4H-Si (P63/mmc): calculated and measured properties

Lattice constant c
- calculated, DFT (PBEsol): 12.59 Å
- calculated, DFT (PBE): 12.67 Å
- calculated, DFT (r2SCAN): 12.61 Å
- expt.: 12.59 Å (4H, single crystal, X-ray diffraction)

Lattice constant a
- calculated, DFT (PBEsol): 3.836 Å
- calculated, DFT (r2SCAN): 3.838 Å
- calculated, DFT (PBE): 3.858 Å
- expt.: 3.84 Å (4H, single crystal, X-ray diffraction)
- expt.: 3.837 Å (4-layer polytype, synchrotron X-ray diffraction)